Computed values

Calculations on rock-salt ZrC (Fm-3m) with WC (remark: doubtful: it includes the strain energy of another functional's geometry) yield an energy of formation of -0.95 eV/atom. In the lab, it shows a formation enthalpy of -45 kcal/mol (NaCl type). Calculations on W3MoGe2Si6 (Imm2) with PET-OMat-S (machine-learned potential) yield an energy of formation of -0.25 eV/atom. Calculations on LiTaO3 (C2/m) with LDA yield an energy of formation of -2.98 eV/atom. Experimentally, LiTaO3 (rhombohedral, R3c) has a formation enthalpy of -1416 kJ/mol, or -2.935 eV/atom (powder, 298 K, oxide melt solution calorimetry with thermochemical cycle). Calculations on GaAl3N4 (Cm) with PBEsol yield an energy of formation of -1.29 eV/atom. Calculations on a 2D sheet of Ge6TeS5 with SevenNet-0 (machine-learned potential) yield an energy of formation of -0.19 eV/atom. With PBEsol+D3(BJ), we obtain for a 2D sheet of LiBiCl2Br2 (Cmmm) (layer number N = 1) an energy of formation of -1.21 eV/atom. Calculations on MgFeF4 (Cmmm) with r²SCAN yield an energy of formation of -3.08 eV/atom. With r2SCAN+rVV10, we obtain for MgP2SnS6 (C2) an energy of formation of -0.69 eV/atom. Calculations on SnSiGe2 (C2/m) with PBE yield an energy of formation of 0.07 eV/atom. Calculations on AlIn5Ga2Te3Se5 (Pm) with LDA (remark: doubtful: it includes the strain energy of another functional's geometry) yield an energy of formation of -0.39 eV/atom. With PBEsol, we obtain for Al4P3As (Amm2) an energy of formation of -0.53 eV/atom. Calculations on Al3As2Sb (Imm2) with MACE-MPA-0 (machine-learned potential) yield an energy of formation of -0.36 eV/atom. With PBEsol+D3(BJ), we obtain for Si3As3N (P63/m) (remark: doubtful: it includes the strain energy of another functional's geometry) an energy of formation of -0.04 eV/atom. With PET-OMat-S (machine-learned potential), we obtain for FeSb (P63/mmc) an energy of formation of 0.03 eV/atom. Measurements on it find a formation enthalpy of -10 kJ/mol. With r2SCAN+rVV10, we obtain for As4S3Se3 (Cm) (remark: doubtful: it includes the strain energy of another functional's geometry) an energy of formation of -0.13 eV/atom. With SevenNet-l3i5 (machine-learned potential), we obtain for NiSb2 (Pnnm) an energy of formation of -0.21 eV/atom. In the lab, it shows a formation enthalpy of -74.1 kJ/mol (ε). With r²SCAN, we obtain for WMoGe2Si2 (Amm2) an energy of formation of -0.16 eV/atom. Calculations on thenardite-type Ag2SO4 with r²SCAN yield an energy of formation of -1.02 eV/atom. In experiments on it, the formation enthalpy is -716 kJ/mol (298.15 K, evaluated thermochemical table). With PW91, we obtain for ZrTiSi2 (Pmc21) (remark: doubtful: it includes the strain energy of another functional's geometry) an energy of formation of -0.79 eV/atom. Calculations on a 2D sheet of WAsBr (P63mc) (layer number N = 1) with rev-vdW-DF2 yield an energy of formation of 0.01 eV/atom. Calculations on Ni2Si (Fm-3m) with PBEsol (remark: doubtful: it includes the strain energy of another functional's geometry) yield an energy of formation of -0.42 eV/atom. Measurements on Ni2Si (anti-PbCl2 type, low-temperature form, Pnma) find a formation enthalpy of -132 kJ/mol (298 K). With PBEsol, we obtain for orthorhombic-I HfO2 (Pbca) an energy of formation of -3.62 eV/atom. Experimentally, HfO2 (monoclinic, P21/c) has a formation enthalpy of -1144.7 kJ/mol, or -3.9547 eV/atom (298 K). With LDA, we obtain for Mg2SnZn9O12 (P31m) (remark: doubtful: it includes the strain energy of another functional's geometry) an energy of formation of -1.74 eV/atom. With PBE+D3(BJ), we obtain for In3AlGaP3As2 (Cm) (remark: doubtful: it includes the strain energy of another functional's geometry) an energy of formation of -0.28 eV/atom. With PBEsol, we obtain for SrPbGe2O6 (P4/mmm) an energy of formation of -1.87 eV/atom. With LDA, we obtain for a 2D sheet of HfZrS4 (C2/m) (layer number N = 1) an energy of formation of -1.75 eV/atom. Calculations on In2GaN2As (Imm2) with PET-OMat-S (machine-learned potential) yield an energy of formation of 0.01 eV/atom. Calculations on MgSiTe3 (R3m) with MACE-MPA-0 (machine-learned potential) (remark: doubtful: it includes the strain energy of another functional's geometry) yield an energy of formation of -0.22 eV/atom. Calculations on Ba4Ge2Se4TeS3 (Pm) with PBEsol yield an energy of formation of -1.37 eV/atom. With PBE, we obtain for a 2D sheet of Sn2Te3Se (remark: doubtful: it includes the strain energy of another functional's geometry) an energy of formation of -0.09 eV/atom. Calculations on Hf4Se3Te5 (P3m1) with PBE+D3(BJ) yield an energy of formation of -1.00 eV/atom. Calculations on a 2D sheet of CoSe (P4/nmm) (layer number N = 1) with MACE-MPA-0 (machine-learned potential) (remark: doubtful: it includes the strain energy of another functional's geometry) yield an energy of formation of -0.25 eV/atom.